Calculated properties

We ran optB88-vdW on Ga4Al2SbAs5 in Cm (remark: doubtful: it includes the strain energy of another functional's geometry) and found that its ΔE$_{f}$ is -0.37 eV atom⁻¹. When Bi$_{2}$NbVO$_{8}$ in I$\bar{4}$m2, tetragonal is calculated with WC (remark: doubtful: it includes the strain energy of another functional's geometry), the ΔE$_{f}$ is -2.02 eV atom⁻¹. When the (111) surface of Pt3Hg in Pm-3m (9.3 Å film) is calculated with DFT-r2SCAN, the mean distance to the closest neighbouring atom is 2.791 Å, the extent of the slab's atomic coordinates along the surface normal is 7.719 Å and the shortest interatomic contact is 2.769 Å. When FeNi$_{5}$Ga$_{2}$N$_{2}$ in I4/mmm, tetragonal is calculated with PET-OMat-S (machine-learned potential), the transverse acoustic velocity v$_{T}$ in polycrystalline form is 2.809 km s⁻¹ and the Debye characteristic temperature from elastic data is 425.6 K. When a neutral Ge-on-Si antisite in Ti3Co3GeSi2 in P31m (27-atom cell, from the pure elements) is calculated with vdW-DF-C09 (remark: doubtful: it includes the strain energy of another functional's geometry), the energy of formation is 0.57 eV. When neutral interstitial Li (Li$_{\mathrm{i}}$) in α-Ge$_{3}$N$_{4}$ (28-atom cell, Ge-rich) is calculated with AM05, the energy of formation is -0.13 eV. When a (110)-oriented BaSrO$_{2}$ surface in P4/mmm, tetragonal (5.4 Å film) is calculated with HSE06@PBE, the calculated lowest direct band-gap energy E$_{dir}$ is 3.003 eV. When the (001) surface of Pt2Mo-type VNi2 in Immm (11.3 Å film) is calculated with DFT-PBEsol, the γ$_{surf}$ is 3.11 J/m². We ran DFT-PBEsol on Bi on the Pb site (BiPb) in BaPbZr$_{2}$O$_{6}$ in Pmm2, orthorhombic (1 in 4) and found that its net magnetic moment of the simulation cell (spin only) is 0.997 μ_B and its largest single-site spin moment (m$_{max}$) is 0.273 μ_B. We ran DFT-PBE on Zr on the Gd site (ZrGd) in GdYSb$_{2}$ in R$\bar{3}$m, rhombohedral (1 in 7) (remark: doubtful) and found that its density of electronic states g(E) within roughly 0.4 eV on either side of the Fermi level is 0.387 states/eV per atom and its spin polarization near the Fermi level is -53.22 %. Experiment gives bulk Ba2PbO4 (tetragonal, I4/mmm) a band gap of 1.7 eV (powder). When a (001)-oriented K2NiF4-type Ba$_{2}$PbO$_{4}$ surface (19.9 Å film) is calculated with PBE0@PBE, the calculated energy gap is 3.14 eV. When LaAuSb$_{2}$ in P4/nmm, tetragonal is calculated with DFT (LDA), the density of electronic states g(E) within roughly 0.2 eV on either side of the Fermi level is 0.290 states/eV per atom.